Computed values

ZrO2 in P42/nmc; DFT (PBE) (remark: without LO-TO splitting); top zone-centre optical mode 624 cm⁻¹ [lab value: highest zone-centre phonon = 648 cm⁻¹ (tetragonal, powder, Raman spectroscopy)]
Hf3SiCN3 in P4mm; PET-OMAD-S (machine-learned potential) (remark: without LO-TO splitting); top zone-centre optical mode 642 cm⁻¹
Sr2GaAsN4 in P4mm; PET-OMat-S (machine-learned potential) (remark: without LO-TO splitting); top zone-centre optical mode 767 cm⁻¹
Ti2Ir3Pt3B2 in P4mm; MACE-MPA-0 (machine-learned potential) (remark: without LO-TO splitting); top zone-centre optical mode 717 cm⁻¹
V2MoRu in Fm-3m; MACE-MPA-0 (machine-learned potential) (remark: without LO-TO splitting); top zone-centre optical mode 252 cm⁻¹
AlB5P6 in Amm2; GFN1-xTB (tight binding) (remark: without LO-TO splitting); top zone-centre optical mode 995 cm⁻¹
TaNb3CP3 in R3m; MACE-MPA-0 (machine-learned potential) (remark: without LO-TO splitting); top zone-centre optical mode 501 cm⁻¹
ordered Ge0.125Si0.875 in Cm, at a pressure of 1 GPa; DFT (PBEsol) (remark: without LO-TO splitting); top zone-centre optical mode 506 cm⁻¹
scandium orthoniobate (ScNbO4) in P-4m2; DFT (PBEsol) (remark: without LO-TO splitting); top zone-centre optical mode 656 cm⁻¹
PbO in P4/nmm, on the lattice of SnO; PBE+D3(BJ) (remark: without LO-TO splitting); top zone-centre optical mode 481 cm⁻¹
ordered MgSe0.25Te0.75 in P-4m2, under biaxial strain of +1.5% in the (100) plane; MACE-MPA-0 (machine-learned potential) (remark: without LO-TO splitting); top zone-centre optical mode 272 cm⁻¹
BaPd2Sb2 in P4/mmm; PET-OMat-S (machine-learned potential) (remark: without LO-TO splitting); top zone-centre optical mode 174 cm⁻¹